Simulation summary

rhombohedral Ba2HgIn2O6 (R-3m, rhombohedral) | PBEsol | density: 6.380 g cm⁻³ | avg. NN distance r_NN: 2.122 Å | unit-cell edge length a: 6.280 Å | unit-cell edge length c: 18.31 Å | mean In-site bond distance (CN = 3): 1.976 Å
B3 silver chloride, +3% [110] uniaxial strain | RPBE | elastic strain energy: 0.872 meV per atom | σ (uniaxial, tension positive): 0.405 GPa
germanium monosulfide, atomically thin sheet, under an in-plane biaxial strain of -1.5% | PBEsol | E_vac − E_CBM: 3.52 eV
MoSSe, atomically thin sheet, in-plane uniaxial ε = +0.75%, ⊥ shortest lattice translation | GFN1-xTB (tight binding) | hole effective mass (harmonic mean over directions): 1.411 m_0 | elastic strain energy: 0.423 meV per atom | 2D uniaxial stress σ (positive in tension): 0.557 N/m
rhombohedral In2Al3As5 (R3m, rhombohedral), (0001)-plane biaxial strain: +3% | LDA (VWN) | theoretical E_g: 0.44 eV
rhombohedral TaNb4P5 (R-3m, rhombohedral) | PBE | density: 7.219 g cm⁻³ | avg. NN distance r_NN: 2.526 Å | unit-cell edge length a: 3.585 Å | unit-cell edge length c: 43.87 Å | mean P-site bond distance (CN = 6): 2.534 Å
4H-silicon carbide, initial space group P63mc, form 1 | HSE06@PBE | theoretical E_g: 3.20 eV; vs measured: band gap = 3.23 eV (4H, approximate)
cubic niobium carbide, (111)-plane biaxial strain: -4.5% | PBEsol | unit-cell edge length a: 4.370 Å | density: 8.389 g cm⁻³ | avg. NN distance r_NN: 2.185 Å | minimum first-shell distance around C: 2.185 Å | longest C bond length in the first coordination shell: 2.185 Å | relative change in the (111) interplanar spacing: 3.487 %; vs measured: unstrained NbC (face-centred cubic, Fm-3m): density = 7.8 g/cm³; unstrained NbC (γ, fcc (rock-salt), Fm-3m): a = 4.461 Å
wurtzite zinc sulfide (P63mc, hexagonal), (0001)-plane biaxial strain: +2% | PBE0@PBE | theoretical E_g: 3.97 eV; vs measured: unstrained ZnS (2H, P63mc): band gap = 3.91 eV (2 K, gap at Gamma)
monoclinic Sc3GaAlN5 (Cm, monoclinic) | PBE | electron effective mass m*: 0.36 m_0
cubic magnesium oxide (F-43m, cubic) | PET-OMat-S (machine-learned potential) | atomic volume: 12.3 Å³ per atom; vs measured: MgO (Fm-3m): volume = 9.31 Å³/atom (296 K, diffraction)
monoclinic Al4Te2SeS (Pm, monoclinic), (100)-plane biaxial strain: -0.5% | HSE06@PBE | theoretical minimum vertical band gap: 2.199 eV
rhombohedral MgCdTe2 (R3m, rhombohedral) | PBE | atomic volume: 35.1 Å³ per atom
monoclinic PtPdSe4 (P21/c, monoclinic) | rev-vdW-DF2 | atomic volume: 22.2 Å³ per atom
hexagonal TaNb4C5 (P-6m2, hexagonal) | PET-OMat-S (machine-learned potential) | elastic modulus C44: 41.75 GPa
orthorhombic Ru7Pt3 (Amm2, orthorhombic), -2.4% [001] uniaxial strain | PBEsol | unit-cell edge length a: 4.337 Å | unit cell dimension b: 2.739 Å | unit-cell edge length c: 23.00 Å | density: 15.71 g cm⁻³ | avg. NN distance r_NN: 2.645 Å | minimum first-shell distance around Pt: 2.660 Å
delafossite CuRhO2 (R-3m) | optB88-vdW | hole effective mass (harmonic mean over directions): 2.087 m_0
cubic RuCoNi2 (F-43m, cubic) | PBE (remark: doubtful: it includes the strain energy of another functional's geometry) | E_f: 0.24 eV atom⁻¹
cubic TaZn2 (Fd-3m, cubic), -0.5% [111] uniaxial strain | LDA (VWN) (remark: doubtful: it includes the strain energy of another functional's geometry) | elastic strain energy: -2.402 meV per atom
SnSb2Te4, atomically thin sheet | r2SCAN | E_vac − E_CBM: 4.06 eV
hexagonal La2ZrN2S2 (P-6m2, hexagonal) | HSE06 | theoretical minimum vertical band gap: 1.144 eV
Ag6AlSb (Pmm2) | PBEsol | atomic volume: 17.5 Å³ per atom
cubic aluminum nitride (F-43m, cubic), -0.75% [111] uniaxial strain | PBE | static dielectric constant κ: 8.4; vs measured: AlN (F-43m): static permittivity = 8.07 (film, from the ellipsometric dielectric function)
tetragonal MoAl2 (P4/mmm, tetragonal), +1.5% biaxial strain in (001), no Poisson relaxation | EAM (force field) | elastic strain energy: 4.366 meV per atom | average in-plane stress (tensile positive): 2.062 GPa